First-principles data

With HLE17, we obtain for NaLiBe2Sb2 [P-3m1] (on the lattice of NaLiBe2As2) (remark: doubtful: the gap is so narrow that the bands may be crossed or inverted) a calculated smallest direct gap of 0.132 eV.

With AM05, we obtain for BeO2 [Pa-3, cubic] (under biaxial strain of +2% in the (001) plane) a calculated smallest direct gap of 4.149 eV.

Calculations on HfSeTe [P3m1, trigonal] (under biaxial strain of +3% in the (0001) plane) with HSE06+D3(BJ) yield a calculated smallest direct gap of 1.402 eV, an energy relative to the unstrained structure of 16.12 meV atom⁻¹ and an average in-plane stress (tensile positive) of 3.325 GPa.

Calculations on Al2As3Ga2Sb [C2, monoclinic] (under biaxial strain of -3% in the (001) plane, other dimensions fixed) with HISS yield a calculated smallest direct gap of 1.818 eV, an energy relative to the unstrained structure of 25.61 meV atom⁻¹ and an average in-plane stress (tensile positive) of -6.066 GPa.

With LC-ωPBE, we obtain for Cd2HfO6Sn [R3, rhombohedral] (under biaxial strain of -1.5% in the (0001) plane) a calculated smallest direct gap of 9.210 eV.

Calculations on GePtSe [Pca21, orthorhombic] with mBJ yield a calculated smallest direct gap of 1.175 eV.

Calculations on Hg2Mg2Se3Te [P3m1, trigonal] (under biaxial strain of +2% in the (0001) plane, other dimensions fixed) with GW (G0W0@HSE06) yield a calculated smallest direct gap of 0.961 eV.

With HSE06, we obtain for SrGa2SiN4 [I-42m] (on the lattice of CaGa2SiN4) a calculated smallest direct gap of 3.217 eV.

Calculations on Ag3Cl6CuNa2 [C2, monoclinic] (under biaxial strain of -3.6% in the (100) plane) with HSE06 yield a calculated smallest direct gap of 2.704 eV.

Calculations on BiLaNa2S3Te [Pm, monoclinic] (ε_[001] = +1%, uniaxial) with rVV10 yield a calculated smallest direct gap of 1.965 eV.

Calculations on CdBe4S2Se3 [Imm2] with mBEEF yield a calculated smallest direct gap of 2.939 eV.

Calculations on As2S6Ti [R3, rhombohedral] (under biaxial strain of +1.5% in the (0001) plane, other dimensions fixed) with HSE06+D3 yield a calculated smallest direct gap of 2.391 eV, an energy relative to the unstrained structure of 2.295 meV atom⁻¹ and an average in-plane stress (tensile positive) of 1.297 GPa.

With WC, we obtain for F4MgRbTl [I4mm, tetragonal] a calculated smallest direct gap of 4.144 eV.

Calculations on Be3HgS3Se [R3m, rhombohedral] (ε_[11-20] = -1%, uniaxial) with vdW-DF2 yield a calculated smallest direct gap of 0.762 eV.

With RS-DDH, we obtain for Mg2O4Ti [P-3m1, trigonal] a calculated smallest direct gap of 7.248 eV.

Experiment gives unstrained LaNbO4 (monoclinic fergusonite, C2/c) a band gap of 4.35 eV (powder, UV-vis diffuse reflectance). With LDA, we obtain for LaNbO4 [I41/a, tetragonal] (ε_[001] = -1.5%, uniaxial) a calculated smallest direct gap of 4.179 eV.

With LDA, we obtain for Ba3S2Se [P-3m1, trigonal] a calculated smallest direct gap of 1.919 eV.

With HSE06, we obtain for B4PAsSb2 [Pmm2] (at 6 GPa) a calculated smallest direct gap of 0.869 eV.

With sX-LDA, we obtain for ScInCO [R-3m] a calculated smallest direct gap of 0.229 eV.

In the lab, unstrained IrSbTi (F-43m) shows a smallest direct gap of 2.4 eV (powder, diffuse reflectance). Calculations on half-Heusler IrSbTi (ε_[110] = -1.2%, uniaxial) with LDA yield a calculated smallest direct gap of 1.641 eV.

Calculations on Bi2O2Te [I4/mmm, tetragonal] with r2SCAN+D4 (remark: doubtful: the gap is so narrow that the bands may be crossed or inverted) yield a calculated smallest direct gap of 1.400 eV.

With DD-r2SCANH, we obtain for GeSi5C6 [R3] a calculated smallest direct gap of 3.904 eV.

Calculations on In2Ga5As7 [R3m] with HSE06 yield a calculated smallest direct gap of 0.638 eV and a reciprocal of the direction-averaged inverse hole effective mass of 0.150 m0.

With LDA, we obtain for Bi3GaSe6 [R3m] (on the lattice of Bi3InSe6) (remark: doubtful: the gap is so narrow that the bands may be crossed or inverted) a calculated smallest direct gap of 0.375 eV.